Computed values

SnSiGe2O8 in P-1; MS2; volume 9.7 Å³/atom
RuNiCu2 intermetallic in R3m; PW91; density of states within about 0.2 eV of the Fermi level 0.999 states/eV per atom; mean Fermi velocity 3.238 10⁵ m/s
zirconium platinum selenide (Zr2Pt3Se10) in P-3m1; PBE+D3(BJ); density 7.941 g/cm³; mean distance to the nearest neighbour 2.587 Å; lattice constant a 3.748 Å; lattice constant c 26.77 Å; mean distance from the Zr site to its 6 nearest neighbours 2.691 Å
CrSi3P3 in P21; DFT (PBE); formation energy -0.14 eV/atom
zinc gallium selenide (ZnGa2Se4), 2D form; DFT (PBEsol); ionization energy 4.76 eV
WC-type NbN in P-6m2, at 3 GPa; DFT (PBE); density of states within about 0.2 eV of the Fermi level 0.114 states/eV per atom
aluminum hydride (AlH3) in Pnnm, (010) biaxial strain, ε = -4.5%; DFT (PBEsol); lattice constant a 5.181 Å; lattice constant b 7.533 Å; lattice constant c 5.492 Å; density 1.395 g/cm³; mean distance to the nearest neighbour 1.685 Å; shortest distance from Al to its first shell of neighbours 1.651 Å; vs experimental value: AlH3 (Pnnm): a = 5.381, b = 7.356, c = 5.775 Å (synchrotron X-ray powder diffraction, on the paper's own axes); unstrained AlH3 (R-3c): density = 1.48 g/cm³
manganese cobalt phosphide (MnCoP) in P-62m; MACE-MPA-0 (machine-learned potential); shear modulus (Hill average) 99.25 GPa; Young's modulus (Hill average) 243.0 GPa; elastic constant C11 270.9 GPa; elastic constant C12 60.43 GPa; elastic constant C13 103.5 GPa; elastic constant C33 246.5 GPa
Ti7V in P-6m2, -1% biaxial strain in the (0001) plane; DFT (PBEsol); lattice constant a 2.845 Å; lattice constant c 18.38 Å; density 4.974 g/cm³; mean distance to the nearest neighbour 2.802 Å; shortest distance from V to its first shell of neighbours 2.729 Å; longest distance from V to its first shell of neighbours 2.845 Å
GeSiN2O in Cm, +1.5% strain applied along the [010] axis; DFT (PBE) (remark: doubtful); hole mass (harmonic mean over directions) 2.676 m_e
Pb4C3Ge in P-4m2; PET-OMAD-S (machine-learned potential); lowest optical phonon at the zone centre (negative if imaginary) 38.98 cm⁻¹
ZnSiN2 in P3m1; AM05; mean electron effective mass 0.23 m_e
PdCo2Ni intermetallic in P21/m, (100) biaxial strain, ε = -1%; PET-OMat-S (machine-learned potential); energy relative to the unstrained cell 2.532 meV/atom; mean in-plane stress, positive in tension -3.377 GPa
strontium molybdenum titanium oxide (Sr2MoTiO6) in P4/mmm; DFT-LDA; formation energy -3.22 eV/atom
ordered AlP0.5As0.5 in Pm; GFN1-xTB (tight binding); lowest optical phonon at the zone centre (negative if imaginary) 51.76 cm⁻¹
B4N3As in P3m1; DFT (PBEsol); density of states within about 0.2 eV of the Fermi level 0.195 states/eV per atom